Computed values

| crystal | symmetry | system | observed | method | remark | result |
|---|---|---|---|---|---|---|
| trigonal InAlSbAs | #156 | - | - | PET-MAD-S 1.6+D3(BJ) (machine-learned potential) | - | volume 28.5 Å³ per atom |
| monoclinic Sc8FeCu2 | #12 | neutral Fe_Cu, 33-atom cell | - | r2SCAN+rVV10 | - | density of states within about 0.4 eV of the Fermi level 0.781 states/eV per atom |
| monoclinic Sr2CaCu3O6 | #12 | - | - | GGA-PBEsol | - | bulk modulus 126 GPa |
| rhombohedral HfZrTaSe6 | #146 | sheet, 1 layer | - | BEEF-vdW | - | calculated band gap 0.00 eV |
| trigonal Bi4Sb2Se3Te6 | #156 | neutral V_Bi (site 1 of 4), 45-atom cell, from the pure elements | - | MACE-MPA-0+D3(BJ) (machine-learned potential) | - | defect formation energy 1.75 eV |
| orthorhombic VCu3Ru5 | #44 | - | - | r²SCAN | doubtful: the cell and its end members may not have kept one structure | energy of mixing from VRu8 and VCu8 in the I4/mmm structure 14.76 meV/atom |
| orthorhombic gadolinium(III) sulfide (001) | #62 | 7.5 Å film | - | r²SCAN | - | ionization potential 7.00 eV |
| orthorhombic CaPtZn3 | #63 | - | - | r²SCAN | - | calculated band gap 0.00 eV |
| MnCr3Pt12 | Im-3m | - | - | r²SCAN | - | bulk modulus 236 GPa |
| tetragonal Hf2VPt (110) | #123 | 4.6 Å film | - | r²SCAN | - | density of states within about 0.2 eV of the Fermi level 1.115 states/eV per atom |
| Cu7GaSi2 | I4/mmm | (100) surface, 5.9 Å film | - | MACE-MPA-0 (machine-learned potential) | doubtful: the cells may differ in a second way, such as a distortion that only some of them made, so their differences needn't come from the stated change | surface energy 1.08 J/m² |
| triclinic Si4AsN3O2 | #1 | - | - | SevenNet-0 (machine-learned potential) | - | shear modulus (Hill average) 42.20 GPa; Young's modulus (Hill average) 108.0 GPa; highest zone-centre vibration of the computed cell 824.4 cm⁻¹; Poisson's ratio (Hill average) 0.280; longitudinal speed of sound in a polycrystal 6.637 km/s; transverse speed of sound in a polycrystal 3.672 km/s |
| trigonal Pd2Ge | #157 | Mn_Ge (site 1 of 2), 1 in 9 | - | DFT-LDA | - | density of states within about 0.4 eV of the Fermi level 0.346 states/eV per atom; spin polarisation near the Fermi level 12.69 %; net spin moment of the cell 4.664 μB; largest spin moment on one atom 3.807 μB |
| BeZn4S5 | R3m | (11-20) surface, 5.6 Å film | - | GAM | doubtful: it includes the strain energy of another functional's geometry | surface energy 0.40 J/m² |
| PdNiZnIn | F-43m | - | - | GAM | - | bulk modulus 108 GPa |
| orthorhombic nickel monosilicide | #59 | Mn_Si, 1 in 16 | - | DFT-LDA | - | density of states within about 0.4 eV of the Fermi level 0.295 states/eV per atom; spin polarisation near the Fermi level -11.79 %; net spin moment of the cell 3.961 μB; largest spin moment on one atom 3.166 μB |
| NbW3Se6Te2 | Pm | Ta substituting for W (site 1 of 3), 1 in 6 | - | rVV10 | - | density of states within about 0.4 eV of the Fermi level 0.488 states/eV per atom |
| rhombohedral MgCd3S2Se2 (11-20) | #160 | 4.2 Å film | - | r²SCAN | - | electron affinity 3.55 eV |
| monoclinic H3CuZnO3Cl | #11 | neutral H_i, 36-atom cell | - | r²SCAN | - | largest shift of a host atom 2.235 Å |
| hexagonal CaAu3Zn3 | #176 | - | - | PET-OMat-S (machine-learned potential) | - | shear modulus (Hill average) 14.98 GPa; Young's modulus (Hill average) 41.76 GPa; elastic constant C11 69.82 GPa; elastic constant C12 55.10 GPa; elastic constant C13 61.02 GPa; elastic constant C33 122.3 GPa |
| Cu2NiSiO5 | C2/m | - | - | r²SCAN | - | lattice constant a 9.317 Å; lattice constant b 6.230 Å; lattice constant c 7.925 Å |
| tetragonal CaRhCoP2 | #119 | neutral Rh_Co, 25-atom cell | - | GGA-PBEsol | - | density of states within about 0.4 eV of the Fermi level 0.587 states/eV per atom; spin polarisation near the Fermi level 4.00 %; net spin moment of the cell 2.301 μB; largest spin moment on one atom 0.442 μB |
| orthorhombic Ca5Au2Sn | #69 | neutral Sn_Ca (site 1 of 3), 32-atom cell | - | AM05 | - | density of states within about 0.4 eV of the Fermi level 0.646 states/eV per atom |
| La4Cu2O | I4/mmm | (100) surface, 12.3 Å film | - | r2SCAN+rVV10 | - | work function 2.60 eV |
| BaSr | P-3m1 | (10-10) surface, 7.4 Å film | - | r2SCAN+SOC | doubtful | density of states within about 0.2 eV of the Fermi level 2.024 states/eV per atom |
| Al3AsSb2 | P63mc | (10-10) surface, 3.7 Å film | - | HSEsol | - | electron affinity 3.44 eV |
| orthorhombic cesium fluoborate | #62 | - | a = 9.675, b = 5.885, c = 7.647 Å (diffraction, on the paper's own axes) | r²SCAN | - | lattice constant a 9.695 Å; lattice constant b 5.748 Å; lattice constant c 7.649 Å |
| V4N5 | I4/m | - | - | GGA-PBEsol | - | volume 8.9 Å³ per atom |
| tetragonal CaPt2Ga2 (100) | #139 | 4.1 Å film | - | GGA-PBEsol | - | work function 3.76 eV |
| cubic V2Al3 (001) | #213 | 11.6 Å film | - | DFT-LDA | - | calculated band gap 0.00 eV |
| orthorhombic potassium sulfhydrate | #26 | - | - | DD-r2SCANH | - | calculated band gap 6.23 eV |
| tetragonal Sc4HfRu (110) | #123 | 6.8 Å film | - | MS-B86bl | - | work function 3.33 eV |